Pb2SbNbO6 (Amm2) by PW91 (remark: doubtful: it relaxed to a cell whose proportions differ from the given one's by over 8%) → formation energy -1.68 eV per atom
CoB (Pnma), -2.25% biaxial strain in the (001) plane, other dimensions held by PBEsol → mean distance to the nearest neighbour 1.928 Å, shortest distance from Co to its first shell of neighbours 2.038 Å, longest distance from Co to its first shell of neighbours 2.075 Å
Pd3K2Se4 (Fddd) by PBEsol → volume 24.7 Å³ per atom
beta-tin Ge (I41/amd) by r2SCAN → volume 18.7 Å³ per atom [experimental value: Ge (Fd-3m): volume 22.64 Å³/atom (298 K, diffraction)]
ZrSi2 (Fddd) by PBE → density of states within about 0.2 eV of the Fermi level 0.334 states/eV per atom
Fe2CaS4 (I41/amd) by PBE (remark: doubtful: the average over energy may be far from the value at the Fermi level itself, and can even change the other way) → density of states within about 0.4 eV of the Fermi level 0.659 states/eV per atom
CuCo3 (P4/mmm) by PET-OMat-S (machine-learned potential) (remark: without LO-TO splitting) → highest zone-center phonon frequency 260 cm⁻¹
cubic argentous oxide (Pn-3m), uniaxial [110] strain of +0.75% by PW91 (remark: doubtful: the gap is so narrow that the bands may be crossed or inverted) → calculated smallest direct gap 0.052 eV [experimental value: unstrained Ag2O (Pn-3m): band gap 1.4 eV]
rutile nickel difluoride, (001) in-plane biaxial strain of +1.2% by PBEsol → volume 11.0 Å³ per atom [experimental value: unstrained NiF2 (P42/mnm): volume 11.11 Å³/atom (diffraction)]
HfSi5N8 (Pm) by PBE → mean electron effective mass 0.96 electron masses
Ba2SrTi3O9 (P4mm), +1.2% biaxial strain in the (001) plane by rigid-ion Morse (force field) (remark: doubtful) → energy relative to the unstrained cell 2.424 meV/atom, mean in-plane stress, positive in tension 2.539 GPa
NbSiO4 (I-4m2) by LDA → volume 10.7 Å³ per atom
CuNi (P-6m2) by PBE (remark: doubtful: it includes the strain energy of another functional's geometry) → formation energy 0.06 eV per atom
TaSiGe2 (R3m) by PBE → volume 23.4 Å³ per atom
BiTaK2O6 (Pm), in the K2TaNbO6 lattice by LDA (remark: doubtful) → density of states within about 0.2 eV of the Fermi level 0.083 states/eV per atom
InBP2 (P-4m2), (001) in-plane biaxial strain of +3% by PBE → energy relative to the unstrained cell 14.81 meV/atom, mean in-plane stress, positive in tension 4.343 GPa
TiHfTe4 (P-3m1) by PBE+D3(BJ) → formation energy -0.75 eV per atom
Al4In4P4Sb3As (R3m), (0001) in-plane biaxial strain of +1% by AM05 → volume 26.9 Å³ per atom
ZnGeN2 (P3m1), +0.8% uniaxial strain along [11-20] by PET-OMAD-S (machine-learned potential) → volume 11.5 Å³ per atom [experimental value: unstrained ZnGeN2 (Pna21): volume 11.40 Å³/atom (diffraction)]
Fe2MgRb3F9 (P63/mmc) by PBE+U → lattice constant a 6.045 Å, lattice constant c 14.54 Å
TiMoC2 (R-3m) by PBEsol → density of states within about 0.2 eV of the Fermi level 0.342 states/eV per atom, mean Fermi velocity 5.129 10⁵ m/s
GaFe3Mo3Ge (Pm) by PBEsol → density of states within about 0.2 eV of the Fermi level 0.733 states/eV per atom, spin polarisation near the Fermi level -1.92 %, largest spin moment on one atom 2.204 μB
Ti2SiGe (P2/m) by PET-OMAD-S (machine-learned potential) (remark: without LO-TO splitting) → highest zone-center phonon frequency 358 cm⁻¹
TlCl (thallous chloride) (Fm-3m) by PBE → calculated smallest direct gap 2.563 eV [experimental value: TlCl (CsCl structure, Pm-3m): smallest direct gap 3.41 eV (4.2 K, X6+ to X6-)]